First-principles data

KLaMo$_{2}$O$_{8}$ (C2/m) by r²SCAN+rVV10 => volumetric mass density 4.88 g/cc, energy of cohesion 5.98 eV/atom
cation-ordered rock salt Li$_{3}$NbO$_{4}$ by DFT-HSE06 => magnetic moment 0.00 μ_B/atom
Ba$_{2}$CuO$_{2}$I (P2$_{1}$/m) by DFT-r2SCAN => average volume per atom 28.6 Å³ per atom [measured: volume 28.10 Å³/atom (diffraction)]
Gd$_{3}$Ga$_{2}$ (P4/mbm) by DFT-r2SCAN => formation enthalpy -0.56 eV/atom
NiPrSn2 (Cmcm), (151) surface plane, spin-restricted by DFT-r2SCAN => electron work function 3.96 eV
La$_{6}$Ir$_{2}$Cu (P$\bar{3}$1m), (0001) slab by DFT-r2SCAN => electron work function 3.07 eV
VCoPt$_{2}$ (P4/mmm) by DFT-r2SCAN => average volume per atom 13.8 Å³ per atom
Hf$_{4}$Zr$_{3}$N$_{8}$ (C2/m) by DFT (LDA) => shear modulus G 181 GPa, Young's modulus of elasticity 440 GPa
C$_{6}$H$_{4}$B$_{2}$N$_{2}$SeCl$_{6}$ (C2/c) by r²SCAN+rVV10 => lattice energy 154.3 kJ/mol
Y$_{5}$Si$_{6}$ (Cmmm) by DFT-r2SCAN => shear modulus G 67 GPa, Young's modulus of elasticity 163 GPa
beta-V2O5 (P21/m) by r²SCAN+rVV10 => formation enthalpy -2.49 eV/atom [measured: V2O5 (Pmmn): formation enthalpy -1551 kJ/mol (powder, 298 K, standard enthalpy quoted from the CRC Handbook)]
Y5Mo2O12 (C2/m), (11-1) surface by DFT-r2SCAN => E$_{surf}$ 1.28 J/m²